According to HSE, the (110) surface of Fr2KYBr6 (space group Fm-3m) (16.5 Å film) has a calculated band gap of 5.04 eV.
According to HSE, the BiSc2O (0 0 1) surface (space group P4/nmm) (film thickness 8.3 Å) has a calculated band gap of 0.00 eV.
At the HSE level, the Co2La2Ge2N (0 1 0) surface (space group C2/m) (film thickness 3.9 Å) shows a calculated band gap of 0.00 eV.
According to r²SCAN-L, AgPdMgSr (space group R3m) has a calculated band gap of 0.00 eV.
At the DD-RSH-CAM level, CsKMg2SbAs (space group Imm2) shows a calculated band gap of 1.93 eV.
At the PBE0 level, Ir4SbAs3S4 (space group R3) shows a calculated band gap of 2.97 eV.
At the HSE06@PBE level, a sheet of W2MoS6 (space group Cm) (1 layer) shows a calculated band gap of 2.21 eV.
According to r²SCAN+SOC, the SnRhLa (10-10) surface (space group P-62m) (film thickness 19.3 Å) has a calculated band gap of 0.00 eV. In experiments on bulk SnRhLa (P-62m), the band gap is 0 eV (a metal, no gap).
According to HSE, the NbTaN (10-10) surface (space group P-3m1) (film thickness 10.7 Å) has a calculated band gap of 0.00 eV.
At the HSE level, the MoW2Ta3 (11-20) surface (space group P3m1) (film thickness 6.8 Å) shows a calculated band gap of 0.00 eV.
At the M06-SX level, Ru3OsTi2Si2 (space group Pn-3m) shows a calculated band gap of 1.02 eV.
At the HISS level, a 2D form of W2TaS4Se2 (space group Cm) (1L) shows a calculated band gap of 0.00 eV.